- Li2HfCl6 (R-3), -2% uniaxial strain along [11-20]: HSE06+D3 calculated smallest direct gap 5.710 eV, energy relative to the unstrained cell 1.373 meV/atom, uniaxial stress, positive in tension -0.893 GPa
- BaTiO3 (C2221): DFT-LDA calculated smallest direct gap 1.952 eV [measured: BaTiO3 (P4mm): smallest direct gap = 3.05 eV (298 K, optical absorption)]
- ordered Cs0.25K0.75H (I4/mmm), at 1.5 GPa: TASK calculated smallest direct gap 4.821 eV
- GaAl3N4 (P3m1), +2.4% uniaxial strain along [0001]: HSE06 hybrid DFT calculated smallest direct gap 4.451 eV [measured: Al0.75Ga0.25N (alloy, wurtzite, P63mc): band gap = 5.25 eV (film, 300 K, deep-UV photoluminescence)]
- K2PtS2 (Cmc21): GW (G0W0 from PBE) calculated smallest direct gap 3.066 eV
- Hf3S5Se (Cm): rev-vdW-DF2 calculated smallest direct gap 1.043 eV [measured: Hf3S5Se (alloy, P-3m1): band gap = 1.73 eV (300 K, optical absorption edge)]
- HfPtPb (F-43m), on the lattice of HfNiPb: HSE06 hybrid DFT calculated smallest direct gap 2.544 eV
- RbInO2 (R-3m), +1.5% uniaxial strain along [0001]: HSE06 hybrid DFT calculated smallest direct gap 3.708 eV